Calculated properties

DFT (PBEsol) run on Pt₅NiTi (P4/mmm, #123) finished: mean atomic volume = 15 Å^3/atom
PBEsol+D3 run on ICl₃ (P1̄, #2), external pressure of 4 GPa finished: mean atomic volume = 23 Å^3/atom [measured: ICl3 (P-1) at ambient pressure: volume = 30.47 Å³/atom (diffraction)]
DFT (PBEsol) run on Nb4Rh4Bi3Sb (P-43m) finished: mean atomic volume = 20 Å^3/atom
DFT (PBEsol) run on quaternary Heusler GaCoFeCr (F4̄3m, #216) finished: calculated energy gap = 0.0 eV
r2SCAN meta-GGA run on HfCaF₆ (Fm3̄m, #225) finished: mean atomic volume = 19 Å^3/atom
rVV10 run on ordered GeS₀.₅Se₁.₅ (Pm, #6) finished: E_f = -0.1 eV/atom
r2SCAN meta-GGA run on CoMnLa₂Si₆ (Amm2, #38) finished: mass density = 5.445 g/cm3, mean nearest-neighbor separation = 2.432 Å, unit-cell parameter a = 5.928 Å, b = 5.911 Å, lattice constant c = 9.751 Å, average distance from Mn to its 5 nearest neighbors = 2.297 Å
LAK run on FeMnLaSi₂ (I4̄m2, #119) (remark: doubtful: it includes the strain energy of another functional's geometry) finished: E_f = -0.4 eV/atom
DFT (PBEsol) run on Ge5Si (P3m1), +1.6% uniaxial strain along [0001], other dimensions held finished: energy relative to the unstrained structure = 2.742 meV/atom, uniaxial stress σ (positive in tension) = 2.442 GPa
PET-MAD-S 1.6 (machine-learned potential) run on SnAlMg₄ (P4/mmm, #123) finished: E_f = 0.0 eV/atom
r2SCAN meta-GGA run on GeTiN2O (I4mm), on the lattice of HfTiN2O finished: mean density of states in a window of roughly ±0.2 eV centred on E_F = 0.027 states/eV per atom
RS-DDH run on YScAl2N4 (P4/mmm) finished: calculated energy gap = 1.7 eV